{"formula": "Sc-Ni-Cu compound ScNiCu", "sg": "I4mm, tetragonal", "xc": "PET-OMat-S (machine-learned potential)", "bulk modulus [GPa]": 111}
{"formula": "Hf-Zr-Ta-Fe compound Hf2ZrTaFe8", "sg": "P3m1, trigonal", "xc": "PBEsol", "bulk modulus [GPa]": 183}
{"formula": "Mg4AuZn3", "sg": "R-3m", "xc": "PET-MAD-S 1.6 (machine-learned potential)", "bulk modulus [GPa]": 57}
{"formula": "Sc-Zn-Al compound Sc3ZnAl2", "sg": "P4/mmm, tetragonal", "xc": "SevenNet-l3i5 (machine-learned potential)", "remark": "doubtful: it relaxed to a cell whose proportions differ from the given one's by over 8%", "bulk modulus [GPa]": 80}
{"formula": "MgIn2Ru3Co6C3", "sg": "C2/m, monoclinic", "xc": "PET-OMat-S (machine-learned potential)", "bulk modulus [GPa]": 200}
{"formula": "Fe2CuCo2Pt4", "sg": "C2/m", "xc": "MACE-MPA-0 (machine-learned potential)", "bulk modulus [GPa]": 199}
{"formula": "ordered AlAs0.5Sb0.5", "sg": "Pmc21, orthorhombic", "xc": "PET-MAD-S 1.6 (machine-learned potential)", "bulk modulus [GPa]": 59}
{"formula": "inverse Heusler Mn2FeAl", "sg": "F-43m, cubic", "xc": "MACE-MPA-0 (machine-learned potential)", "bulk modulus [GPa]": 127}
{"formula": "Mg-Ni compound Mg5Ni", "sg": "P4/mmm, tetragonal", "xc": "PET-OMat-S (machine-learned potential)", "bulk modulus [GPa]": 43}
{"formula": "Ag-In compound AgIn4", "sg": "I4/m, tetragonal", "xc": "PET-OMAD-S (machine-learned potential)", "bulk modulus [GPa]": 50}
{"formula": "tetragonal LaVO4", "sg": "I41/amd", "xc": "PBEsol", "bulk modulus [GPa]": 115, "observed": "LaVO4 (I41/amd): bulk modulus = 93 GPa (nanostructure, high-pressure XRD)"}
{"formula": "HgCd2SSe2", "sg": "P1, triclinic", "xc": "PBEsol", "remark": "doubtful: it relaxed to a cell whose proportions differ from the given one's by over 8%", "bulk modulus [GPa]": 55}
{"formula": "NiGeP3", "sg": "Cc, monoclinic", "xc": "PBEsol", "bulk modulus [GPa]": 117}
{"formula": "CaZnSbH", "sg": "R-3m, rhombohedral", "xc": "MACE-MPA-0 (machine-learned potential)", "bulk modulus [GPa]": 43}
{"formula": "BiSb3Te6", "sg": "P21/m, monoclinic", "xc": "PBEsol", "bulk modulus [GPa]": 27, "observed": "BiSb3Te6 (alloy, R-3m): bulk modulus = 39 GPa (ultrasonic pulse-echo)"}
{"formula": "Ca6HfSe6S2", "sg": "I4/mmm, tetragonal", "xc": "r2SCAN", "bulk modulus [GPa]": 48}
{"formula": "Nb-Ag compound NbAg3", "sg": "Fm-3m, cubic", "xc": "PET-OMAD-S (machine-learned potential)", "bulk modulus [GPa]": 141}
{"formula": "Ca3Sn", "sg": "P63/m", "xc": "PBEsol", "bulk modulus [GPa]": 27}
{"formula": "Cs2SrCdAs2 (cesium strontium cadmium arsenide)", "sg": "P-4m2, tetragonal", "xc": "PET-OMAD-S+D3(BJ) (machine-learned potential)", "bulk modulus [GPa]": 27}
{"formula": "Ti-Nb-Co-Al compound Ti3NbCo8Al4", "sg": "Pm-3m, cubic", "xc": "MACE-MPA-0 (machine-learned potential)", "bulk modulus [GPa]": 202}
{"formula": "TiNiGe2 (titanium nickel germanide)", "sg": "P4/nmm, tetragonal", "xc": "PBEsol", "bulk modulus [GPa]": 136}
{"formula": "Ag-Cu-Al compound Ag2Cu5Al5", "sg": "P3m1, trigonal", "xc": "HSE12s", "bulk modulus [GPa]": 95}
{"formula": "Ca2Cu8Sb3As", "sg": "Amm2, orthorhombic", "xc": "PET-OMat-S (machine-learned potential)", "bulk modulus [GPa]": 77}
{"formula": "bcc Na", "xc": "AM05", "bulk modulus [GPa]": 8, "observed": "bulk modulus = 6.4 GPa (298 K)"}
{"formula": "Zr5NbC5 (zirconium niobium carbide)", "sg": "C2/m, monoclinic", "xc": "SevenNet-0 (machine-learned potential)", "bulk modulus [GPa]": 215}
{"formula": "Cd4HgSeTe4", "sg": "Cm", "xc": "PET-MAD-S 1.6 (machine-learned potential)", "bulk modulus [GPa]": 40}
{"formula": "Ru-Cu-Al compound Ru3CuAl2", "sg": "P-3m1, trigonal", "xc": "SevenNet-0 (machine-learned potential)", "bulk modulus [GPa]": 187}
{"formula": "Hf3MnIr2", "sg": "P4/mmm", "xc": "PET-OMat-S (machine-learned potential)", "bulk modulus [GPa]": 185}
{"formula": "Sr4SbAsBr2", "sg": "I-4m2, tetragonal", "xc": "vdW-DF2", "bulk modulus [GPa]": 29}
{"formula": "Cs2RuCl4Br2", "sg": "I4/mmm, tetragonal", "xc": "PBEsol", "bulk modulus [GPa]": 12}
{"formula": "Al4Zr2TiO12 (aluminum zirconium titanium oxide)", "sg": "R-3, rhombohedral", "xc": "rigid-ion Morse (force field)", "bulk modulus [GPa]": 247}
{"formula": "Ca2Cu2Sn", "sg": "C2/c", "xc": "PBEsol", "bulk modulus [GPa]": 57}